DFT results

Formula  Symmetry  Case  Functional  Remark  Result  measured
ordered In<sub>0.5</sub>Al<sub>0.5</sub>P  #156  -  HSE06@PBE  -  theoretical largest energy gap near the Fermi level 2.337 eV; theoretical ε(lowest unoccupied) − ε(highest occupied) 2.337 eV  In0.5Al0.5P (zincblende random alloy, F-43m): smallest direct gap = 2.6 eV (film, low-temperature optical absorption)
Pb2ZrTiO6  Pmm2  -  PW91  doubtful: it includes the strain energy of another functional's geometry  ΔE<sub>f</sub> -2.43 eV/atom  -
ZrTi2N3  Immm  -  PBE  -  a-axis lattice constant 3.091 Å; cell length b 4.395 Å; lattice constant c 9.282 Å; mass per unit volume 6.032 g/cm3; ⟨d<sub>NN</sub>⟩ 2.142 Å; minimum nearest-neighbour distance 2.114 Å  -
Ba  Fm-3m  (111) surface, 3.6 Å film  r²SCAN  doubtful  electron work function 2.10 eV  Ba (Im-3m): work function = 2.52 eV (approximate, photoelectric threshold)